Calculated properties

r²SCAN gives NaV3O6(SO4)2 [R32] a density of 3.14 g/cm³, an energy above competing phases of 42 meV/atom and a cohesive energy of 5.04 eV/atom.
r²SCAN+rVV10 predicts that CsPd2AuS4 [C2/m] has a net moment of 0.00 μB per atom.
r²SCAN gives BaCeW2N6 [Amm2] a net moment of 0.00 μB per atom.
r²SCAN gives Li5GeN3 [C2221] a bulk modulus of 88 GPa.
r²SCAN predicts that ScCu2 [I4/mmm] has an energy of formation of -0.24 eV per atom.
r²SCAN+rVV10 predicts that MgBeS2 [P3m1] has a calculated band gap of 3.30 eV.
r²SCAN gives ZrRe2Si6 [I4/mmm] a volume of 14.0 Å³ per atom.
r²SCAN+U predicts that Mn3VF8 [P-31m] has a volume of 12.7 Å³ per atom.
r²SCAN gives Au2CuSn [P63/mmc] a net moment of 0.00 μB per atom.
r²SCAN+rVV10 gives antimonselite (diantimony triselenide) a volume of 27.8 Å³ per atom. Measurements on it find a volume of 26.92 Å³/atom (diffraction).
r²SCAN predicts that Rb2Ca(CO3)2 [R-3m] has a net moment of 0.00 μB per atom.
r²SCAN gives Li8O(AsO4)2 [P-1] a calculated least direct gap of 4.10 eV.
r²SCAN gives YIrGa [P-62m] a bulk modulus of 130 GPa.
a test of r²SCAN+U's magnetic order (no splitting calculated) predicts that FeTaO4 (iron orthotantalate) [P2/c] has a mean altermagnetic splitting in HSE06 of 0.000 eV.
GGA-PBEsol gives Dy2ScS3 [I4/mmm] (remark: 4f moments left out) a net moment of 0.00 μB per atom.
GGA-PBE predicts that LuCu3S3 [C2/m] has an energy of formation of -0.79 eV per atom.
r²SCAN gives CuFe3S5 [P1] a density of 3.65 g/cm³, an energy above competing phases of 33 meV/atom and a cohesive energy of 4.13 eV/atom.
r²SCAN gives ScPt2Ga [P63/mmc] an energy of formation of -1.11 eV per atom.
r²SCAN predicts that ScFeRu2 [Fm-3m] has a net moment of 0.00 μB per atom.
r²SCAN predicts that Ca2Co3Fe2O10 [P1] has a density of 4.60 g/cm³, an energy above competing phases of 39 meV/atom and a cohesive energy of 5.18 eV/atom.
r²SCANh gives Na2Li4MgBeAl2S8 [P1] (spin polarization neglected) a calculated band gap of 5.10 eV.
GGA-PBE predicts that TaFeRu2 [Fm-3m] has a largest atomic moment of 3.23 μB, a magnetisation of 0.91 T, a size of the spin polarisation at Fermi level of 33 % and a lead of parallel spins over the best other order of 31 meV per magnetic atom.
r²SCAN+U+rVV10 gives MnPt3O7 [R-3] a volume of 12.5 Å³ per atom.
r²SCAN gives BaYb4O5 [C2/m] a largest atomic moment of 0.10 μB.
GGA-PBE predicts that V7Pd [Im-3m] has an energy of formation of -0.06 eV per atom.
GGA-PBE predicts that Cs2PtAs2 [Cmcm] has a net moment of 0.00 μB per atom.
r²SCAN predicts that KNbF6 (potassium hexafluoroniobate(V)) [P-31c] has a density of 2.36 g/cm³, an energy above competing phases of 14 meV/atom and a cohesive energy of 4.96 eV/atom.
r²SCAN predicts that Cs5Mn2O6 [C2/m] has a largest atomic moment of 2.89 μB, a magnetisation of 0.00 T and a lead of parallel spins over the best other order of -110 meV per magnetic atom.
HSE06 gives RbZn2(BO3)Br2 [R32] a calculated least direct gap of 5.37 eV. In the lab, it shows an optical gap of 5.79 eV (UV absorption edge).
r²SCAN gives GdHfIr2 [Fm-3m] a net moment of 1.73 μB per atom.
r²SCAN+U predicts that Mn2FeF7 [C2/m] has an energy of formation of -2.78 eV per atom.
r²SCAN predicts that LaPtB [P213] has an energy of formation of -0.82 eV per atom.